According to r²SCAN+rVV10, ReCsCl$_{4}$ [C2/c] has a theoretical VBM–CBM gap of 1.98 eV. At the HSE level, ZnRb$_{2}$I$_{4}$ [P2$_{1}$/m] shows a theoretical VBM–CBM gap of 4.16 eV. At the HSE level, CuK$_{2}$SbCl$_{6}$ [Fm-3m] shows a theoretical VBM–CBM gap of 1.61 eV. According to r²SCAN+U, MnLiPO$_{5}$ [C2] has a theoretical VBM–CBM gap of 2.21 eV. At the GGA-PBE level, ThTl$_{2}$Cl$_{6}$ [P-3m1] shows a theoretical VBM–CBM gap of 4.43 eV. At the DD-r²SCANH with spin-orbit coupling level, RbKO [P-43m] shows a theoretical VBM–CBM gap of 4.31 eV. At the HSE level, TlKSeO$_{3}$ [P6$_{3}$] shows a theoretical VBM–CBM gap of 3.26 eV. According to HSE, SnCsBr$_{3}$ [Pna2$_{1}$] has a theoretical VBM–CBM gap of 1.21 eV. As measured, Cu2ZnSiSe4 (Pmn21) has a band gap of 2.15 eV (wurtz-stannite, indirect, E perpendicular to c, extrapolated to 0 K). At the DD-RSH-CAM with spin-orbit coupling level, Cu2ZnSiSe4 [Pmn21] shows a theoretical VBM–CBM gap of 2.29 eV. At the HSE level, BeLiBO$_{3}$ [C222$_{1}$] shows a theoretical VBM–CBM gap of 8.68 eV. At the r²SCAN+rVV10 level, GaCd$_{3}$Sb$_{3}$ [C222$_{1}$] shows a theoretical VBM–CBM gap of 0.00 eV. According to HSE, VTlO$_{3}$ [Pnma] has a theoretical VBM–CBM gap of 4.01 eV. At the HSE level, PtScP [Pnma] shows a theoretical VBM–CBM gap of 0.00 eV. At the PBE0 level, PbZrF6 [Cmme] shows a theoretical VBM–CBM gap of 7.23 eV. Experimentally, Rb2TeCl6 (Fm-3m) has an optical gap of 2.38 eV (300 K, diffuse reflectance). At the r²SCANh level, vacancy-ordered double perovskite Rb2TeCl6 [Fm-3m] shows a theoretical VBM–CBM gap of 3.31 eV. At the r²SCAN level, Au$_{3}$Mg [I4/mmm] shows a theoretical VBM–CBM gap of 0.00 eV. At the HSE level, Pb$_{2}$TlKS$_{3}$ [C2] shows a theoretical VBM–CBM gap of 1.79 eV. At the HSE level, CeOBr [P6$_{3}$/mmc] shows a theoretical VBM–CBM gap of 3.01 eV. In experiments on In2HgTe4 (I-42m), the band gap is 0.9 eV (defect stannite, single crystal, 300 K, direct, E perpendicular to c, electroreflectance). According to HSEsol, defect stannite In$_{2}$HgTe$_{4}$ has a theoretical VBM–CBM gap of 1.17 eV. As measured, Fe2O3 (R-3c) has a band gap of 2.2 eV (hematite, direct). According to HSE, α-Fe$_{2}$O$_{3}$ [R-3c] has a theoretical VBM–CBM gap of 3.42 eV. According to HSE, Cu3(NH3)4Br4 [I4/m] has a theoretical VBM–CBM gap of 2.51 eV. According to HSE, ordered Na$_{3}$Ta$_{0.5}$Nb$_{0.5}$Se$_{4}$ [Pm] has a theoretical VBM–CBM gap of 3.05 eV. At the HSE level, MoSI [P-1] shows a theoretical VBM–CBM gap of 0.80 eV. According to HSE, MnCs$_{2}$GeF$_{6}$ [Amm2] has a theoretical VBM–CBM gap of 5.06 eV.